Task: estimate the SG4 result for Al5RhRu4 (P4/m, #83).
Answer: V/N 13 Å³ per atom

Task: estimate the GAM result for FeLiF6 (P312, #149).
Answer: V/N 12 Å³ per atom

Task: estimate the r2SCAN result for Al3Ni (C2/m, #12).
Answer: V/N 14 Å³ per atom

Q: What does PBEsol give for Bi3Y4La4Sb (I4mm, #107)?
A: The V/N is 31 Å³ per atom.

Q: What does r2SCAN give for half-Heusler ZnLiP (-1% equibiaxial strain in (111))?
A: The V/N is 15 Å³ per atom.
Experimentally, unstrained ZnLiP (F-43m) has a volume of 16.08 Å³/atom (diffraction).

Task: estimate the LAK result for SrNb2Si2C (P4/mmm).
Answer: V/N 18 Å³ per atom

Task: estimate the r2SCAN+SOC result for SnAu2Cu2Sc (Imm2, #44).
Answer: V/N 17 Å³ per atom

Task: estimate the MACE-MPA-0+D3(BJ) (machine-learned potential) result for Hg5S4Te (R3m, #160).
Answer: V/N 28 Å³ per atom

Task: estimate the r2SCAN result for SrBaB2O5 (P1, #1).
Answer: V/N 15 Å³ per atom

Q: What does BEEF-vdW give for KAuF6 (R-3)?
A: The V/N is 16 Å³ per atom.
Measurements on KAuF6 (R-3m) find a volume of 14.83 Å³/atom (diffraction).

Task: estimate the r2SCAN result for Al2ZnSe4 (I-42m, #121).
Answer: V/N 24 Å³ per atom
In the lab, Al2ZnSe4 (I-4) shows a volume of 23.58 Å³/atom (diffraction).

Q: What does r2SCAN+rVV10 give for Pd4Al3Ga (Im-3m)?
A: The V/N is 14 Å³ per atom.

Q: What does PET-MAD-S 1.6+D3(BJ) (machine-learned potential) give for MgCd2HgS4 (P3m1)?
A: The V/N is 25 Å³ per atom.

Task: estimate the BLYP result for PbClBr (P4/nmm, #129).
Answer: V/N 34 Å³ per atom

Task: estimate the rev-vdW-DF2 result for AlTi2C (R3m, #160).
Answer: V/N 14 Å³ per atom

Q: What does vdW-DF2 give for Au2Mg2Ca (I4/mmm, #139)?
A: The V/N is 24 Å³ per atom.